Computed values

When ZrIrGa₅ (P4/mmm) (-1% isotropic strain within the (001) plane) is calculated with r²SCAN (remark: doubtful), the ΔE vs. the undeformed cell is 2.128 meV/atom.

When TiGa₂F₈ (C2/m) is calculated with PET-MAD-S 1.6 (machine-learned potential), the minimum optical phonon frequency ω_min at the Γ point (imaginary modes negative) is 35.63 1/cm.

We ran HSE on β-mercuric sulfide (ε = -3.6% along [111], all other strain components zero) and found that its calculated minimum vertical band gap is 0.437 eV, its ΔE vs. the undeformed cell is 10.63 meV/atom and its σ (uniaxial, tension positive) is -3.525 GPa. Measurements on HgS (F-43m) find an optical gap of 0.54 eV (film, absorption edge from transmission and reflection).

When InGaPAs (Pmn2₁) is calculated with r²SCAN, the minimum optical phonon frequency ω_min at the Γ point (imaginary modes negative) is 65.27 1/cm.

When Ti₄Ga₂Sn₅Ge (Cm) is calculated with LAK (remark: doubtful: it includes the strain energy of another functional's geometry), the formation energy from the elements is -0.09 eV/atom.

When W₄PtGaS₈ (F4̄3m) is calculated with HSE (remark: without LO-TO splitting), the top zone-centre optical mode is 623 1/cm.

We ran GGA-PBEsol on Nb₃Ru₄Ti (I4/mmm) and found that its density ρ is 10.01 g cm⁻³, its average distance from each atom to its closest neighbor is 2.672 Å, its unit cell dimension a is 4.301 Å, its lattice parameter c is 13.11 Å and its mean distance between the titanium site and the 14 closest atoms is 2.845 Å.

When WRuCu (I4mm) is calculated with AM05, the V/N is 13.5 Å³/atom.

We ran vdW-DF on Ir₂Rh₃Ag (P3m1) (uniaxially strained by +1.5% along [0001]) and found that its density of states N(E) averaged over approximately EF ± 0.2 eV is 1.318 states/eV per atom.

We ran v2-sregTM on EuCu₂Si₂ (I4/mmm) (pressure: 16 GPa) and found that its density of states N(E) averaged over approximately EF ± 0.2 eV is 1.105 states/eV per atom, its spin polarization near the Fermi level is 74.95 % and its maximum local spin moment is 6.294 μB.

When V₂MoAl (P4₂/mmc) (uniaxially strained by -0.5% along [110]) is calculated with GGA-PBEsol, the V/N is 14.0 Å³/atom.

We ran PET-MAD-S 1.6 (machine-learned potential) on TaPt₇ (Fm3̄m) and found that its aggregate compressional wave velocity VP is 4.219 km s⁻¹, its transverse sound velocity vt of the polycrystalline aggregate is 2.176 km s⁻¹ and its Debye temperature from elastic constants is 290.7 K.

We ran GGA-PBEsol on NpAu₂Sn₂ (I4/mmm) (remark: not the ground state; doubtful) and found that its density of states N(E) averaged over approximately EF ± 0.2 eV is 2.107 states/eV per atom.

When Ta₅Mo₃ (P4/mmm) is calculated with HSE, the formation energy from the elements is -0.19 eV/atom.

We ran rMGGAC on MnPd₂ (Fmmm) and found that its magnetic moment is 0.00 μB/atom.

We ran rev-vdW-DF2 on PdAgBr₆ (C2/m) (+1% isotropic strain within the (001) plane) and found that its calculated band gap Eg is 0.00 eV.